Calculated properties

compound; symmetry; system; method; remark; result; observed
ordered TiTa₀.₅Nb₁.₅; P3m1; -; MACE-MPA-0 (machine-learned potential); -; lowest optical phonon at the zone centre (negative if imaginary) 85.08 cm⁻¹; -
LaZrSi₃; P6₃/mmc; -; PET-OMAD-S (machine-learned potential); -; volume 20.3 Å³/atom; -
Ti₂CN₄; P3̄m1; -; PET-MAD-S 1.6 (machine-learned potential); -; "shear modulus (Hill average) 27.99 GPa; Young's modulus (Hill average) 79.85 GPa; elastic constant C11 205.1 GPa; elastic constant C12 179.0 GPa; elastic constant C13 120.6 GPa; elastic constant C33 400.7 GPa"; -
ordered ZrTe₀.₇₅S₀.₂₅; Pm; -; MACE-MPA-0 (machine-learned potential); -; elastic Debye temperature 290.6 K; -
Sr₅Al; R32; -; DFT-HSE06; -; calculated band gap 0.00 eV; -
zinc-blende InP; F-43m; +3.6% shear strain between [110] and [001]; DD-RSH-CAM; -; calculated smallest direct gap 1.210 eV; unstrained InP (F-43m): band gap = 1.34 eV (298 K)
PtTe5; Cmmm; at 4.5 GPa; optB88-vdW; without LO-TO splitting; highest zone-center phonon 160 cm-1; -
orthorhombic SrCuO₂; -; -; optB88-vdW; -; density of states within about 0.2 eV of the Fermi level 0.178 states/eV per atom; -
MgCuZn₂; P4/mmm; -; DFT-r2SCAN; -; "density 6.201 g/cm³; mean distance to the nearest neighbour 2.614 Å; lattice constant a 3.099 Å; lattice constant c 6.095 Å; mean distance from the Mg site to its 14 nearest neighbours 2.919 Å"; -
A15 V₃Au; Pm3̄n; -; vdW-DF3-opt2; -; volume 14.1 Å³/atom; V3Au (Pm-3m): volume = 15.57 Å³/atom (diffraction)
Pt3Pd3Ge2Si; Amm2; -; LAK; -; calculated band gap 0.00 eV; -
LaTi₂GaC; P4/mmm; -; DFT-HSE06; doubtful; formation energy -0.28 eV/atom; -
orthorhombic platinum monogermanide; -; (001) biaxial strain, ε = +3%; PET-OMat-S (machine-learned potential); -; volume 17.3 Å³/atom; unstrained PtGe (Pnma): volume = 16.14 Å³/atom (diffraction)
ordered Ta₀.₅Nb₀.₅Mo₃; P4/mmm; -; DFT-r2SCAN; -; volume 16.1 Å³/atom; -
Sr3Lu4O9; R3; -; DFT-HSE06; -; formation energy -3.31 eV/atom; -
TlLiCu₂Br₄; I222; -; HSEsol; -; "transverse speed of sound in a polycrystal 1.064 km/s; elastic Debye temperature 118.2 K"; -
MgHg2Te3; Imm2; at 4 GPa; GW (G0W0 from HSE06); -; calculated smallest direct gap 1.541 eV; -
Na4HF3; Pm-3m; -; AM05; -; "lowest optical phonon at the zone centre (negative if imaginary) 138.5 cm⁻¹; mean electronic relative permittivity 2.097; long-wavelength refractive index (mean over directions) 1.448; birefringence (extraordinary less ordinary index) 0.000"; -
BaCuGaSi2; I-4m2; -; DFT-r2SCAN; -; volume 19.8 Å³/atom; -
CsYSeTe; R3m; on the lattice of CsAcSeTe; DFT-r2SCAN; -; "mean distance to the nearest neighbour 3.312 Å; mean distance from the Y site to its 6 nearest neighbours 3.143 Å"; -
CsRbAgSb; Ama2; -; PET-OMAD-S (machine-learned potential); -; "shear modulus (Hill average) 8.77 GPa; Young's modulus (Hill average) 22.12 GPa; Poisson's ratio (Hill average) 0.261; longitudinal speed of sound in a polycrystal 2.366 km/s; transverse speed of sound in a polycrystal 1.346 km/s; elastic Debye temperature 132.0 K"; -
WVGe₂Si₂; Cm; -; SevenNet-0 (machine-learned potential); -; volume 14.2 Å³/atom; -
Pt₅Au₄; I4/mmm; -; SCAN; doubtful: it includes the strain energy of another functional's geometry; formation energy 0.08 eV/atom; -
ordered Cs₀.₅Na₀.₅MgBi; P4mm; -; DFT-PBEsol; -; formation energy -0.44 eV/atom; -
MgLaY; I4mm; -; r²SCAN+rVV10; doubtful: the average over energy may be far from the value at the Fermi level itself, and can even change the other way; density of states within about 0.2 eV of the Fermi level 1.232 states/eV per atom; -
Sc₂SbSe; P6̄m2; -; DFT-PBEsol; -; "density of states within about 0.2 eV of the Fermi level 0.496 states/eV per atom; mean Fermi velocity 4.053 10⁵ m/s; shear modulus (Hill average) 45.60 GPa; Young's modulus (Hill average) 114.3 GPa; elastic constant C11 114.4 GPa; elastic constant C12 43.26 GPa"; -
BiSb₃SeTe₅; Cm; -; r²SCAN+SOC; doubtful: it includes the strain energy of another functional's geometry; formation energy -0.16 eV/atom; -
HfV₃S₆; R3̄; -; r²SCAN-L; -; electron effective mass 1.57 m_e; -
Ga₂AsPSe₆Te₂; P1; -; PET-MAD-S 1.6 (machine-learned potential); doubtful: it relaxed to a cell whose proportions differ from the given one's by over 8%; bulk modulus 20 GPa; -
MgB₂GeO₆; R3̄; -; DFT-PBEsol; -; "elastic constant C13 72.75 GPa; elastic constant C33 223.1 GPa; elastic constant C44 72.18 GPa; Poisson's ratio (Hill average) 0.243; longitudinal speed of sound in a polycrystal 8.509 km/s; transverse speed of sound in a polycrystal 4.958 km/s"; -
TaPtSe₃Te; Cm; (100) biaxial strain, ε = -3.6%; r²SCAN+D3(BJ); -; "longest distance from Ta to its first shell of neighbours 2.942 Å; strain normal to the (100) plane 3.902 %"; -
ordered CaGa₂Se₁.₅S₂.₅; Pm; -; DFT-r2SCAN; -; formation energy -1.26 eV/atom; -